Calculated properties

K₂YBiS₄ (P2/m) was studied in r2SCAN+D3(BJ)-ATM, where its mean electronic relative permittivity equals 5.471 and its long-wavelength refractive index (mean over directions) equals 2.339.
CaAuLi (Imm2) was studied in DFT (PBEsol), where its lowest optical phonon at the zone centre (negative if imaginary) equals 52.01 cm⁻¹.
Within r2SCAN meta-GGA, CaY3Au4Li4 (Cm) is found to have a volume of 21 Å³/atom.
CdZn5STe2Se3 (Cm) was studied in Stillinger-Weber (force field), where its volume equals 25 Å³/atom.
KYS₂ (R3̄m) (+2% (112̄0) biaxial strain) was studied in DD-r2SCANH, where its calculated band gap equals 4.1 eV. Experimentally, KYS2 (R-3m) has a band gap of 4.01 eV (doped, band edge in photoluminescence excitation).
orthorhombic AgCNS (-3% (001) biaxial strain) was studied in r2SCAN meta-GGA, where its energy relative to the unstrained cell equals 3.654 meV/atom and its mean in-plane stress, positive in tension equals -0.943 GPa.
Mg₂CdZnSe₄ (Pmm2) was studied in r2SCAN meta-GGA, where its static dielectric constant equals 8.
HfZrPtTe₅S (Cm) was studied in rVV10, where its formation energy equals -0.7 eV/atom.
Within DFT-LDA, LaCoIrGe₂ (I4̄m2) is found to have a density of states within about 0.2 eV of the Fermi level of 0.569 states/eV per atom.
BaLa₂Co (R3m) was studied in r2SCAN meta-GGA, where its lowest optical phonon at the zone centre (negative if imaginary) equals 22.97 cm⁻¹.
ScZr₃ (P4/mmm) was studied in HSE12, where its volume equals 24 Å³/atom.
Within TM, CaZn2GaSi (I4mm) is found to have a volume of 18 Å³/atom.
Within r2SCAN+D3(BJ), Ag2InBSe4 (I-4) is found to have a calculated smallest direct gap of 1.142 eV.
Within DFT (PBEsol), MgZn₃Te₃Se (Amm2) is found to have a hole mass (harmonic mean over directions) of 0.233 m_e, a shear modulus (Hill average) of 19.46 GPa, a Young's modulus (Hill average) of 51.38 GPa, a highest zone-centre vibration of the computed cell of 297.2 cm⁻¹, a Poisson's ratio (Hill average) of 0.320 and a longitudinal speed of sound in a polycrystal of 3.799 km/s.
Within vdW-DF3-opt2, defect chalcopyrite cadmium thioaluminate is found to have a calculated band gap of 2.7 eV. When it is measured, the band gap is 3.82 eV (single crystal, 295 K, transmittance and reflectance).
Within HSE06 hybrid DFT, ScAlRu2 (Fm-3m) is found to have a density of states within about 0.4 eV of the Fermi level of 0.670 states/eV per atom.
Within HSEsol+SOC, ScPtPd₂ (P4/mmm) is found to have a volume of 15 Å³/atom.
InGa2P2As (I-4m2) (+2.4% biaxial strain in the (001) plane) was studied in BEEF-vdW, where its volume equals 24 Å³/atom.
TiMo (Cmm2) was studied in HSE06 hybrid DFT, where its density of states within about 0.2 eV of the Fermi level equals 0.962 states/eV per atom.
CMo₂ (P3̄m1) was studied in r2SCAN+SOC, where its density of states within about 0.4 eV of the Fermi level equals 0.512 states/eV per atom.
HfAu₂Ga (P4/mmm) was studied in DFT (PBEsol), where its volume equals 18 Å³/atom.
Within PBEsol+SOC, Mn₃Mo (Immm) is found to have a density of states within about 0.2 eV of the Fermi level of 1.306 states/eV per atom, a largest spin moment on one atom of 1.544 μB and a largest orbital moment on one atom, in size of 0.010 μB.
Within DFT (PBEsol), Ca₂V₂O₇ (calcium pyrovanadate) (P1̄) (remark: without LO-TO splitting) is found to have a highest zone-center phonon frequency of 926 cm-1.
Within MACE-MPA-0 (machine-learned potential), K₄Na₃AgO₄ (I4̄2m) is found to have a shear modulus (Hill average) of 11.17 GPa, a Young's modulus (Hill average) of 30.35 GPa, a highest zone-centre vibration of the computed cell of 297.0 cm⁻¹, an energy of mixing from KNaO and KAgO in the P4/nmm structure of -6.694 meV/atom, a Poisson's ratio (Hill average) of 0.359 and a longitudinal speed of sound in a polycrystal of 4.020 km/s.
Within MACE-MPA-0 (machine-learned potential), Y₃LuB₄ (Cm) (remark: without LO-TO splitting) is found to have a highest zone-center phonon frequency of 902 cm-1.
Within DFT (PBEsol), Mo₂RhCo (Pmmm) (uniaxially strained by +2.4% along [001]) is found to have a volume of 14 Å³/atom.
Within r2SCAN+rVV10, GeBr₂ (germanium dibromide) (P3̄m1) is found to have a volume of 29 Å³/atom. In experiments on GeBr2 (P21/c), the volume is 30.49 Å³/atom (diffraction).
Na₂CdThTe₄ (P2/m) was studied in DFT (PBEsol) (remark: doubtful: two programs disagree under PBEsol), where its mean electron effective mass equals 0.68 m_e.
CsNaCdO₂ (C2/m) was studied in r2SCAN+rVV10, where its formation energy equals -1.3 eV/atom.
Within r2SCAN meta-GGA, ordered Mg₀.₅Cd₀.₅O (R3m) (at p = 8 GPa) (remark: doubtful) is found to have a mean electronic relative permittivity of 3.950 and a long-wavelength refractive index (mean over directions) of 1.988.
ordered Ba₀.₇₅Ca₀.₂₅S (Cmmm) was studied in DFT (PBEsol) (remark: doubtful), where its mean electron effective mass equals 0.43 m_e.
PbCl4 (I-42m) (at 4.5 GPa) was studied in r2SCAN+D3(BJ), where its calculated band gap equals 1.5 eV.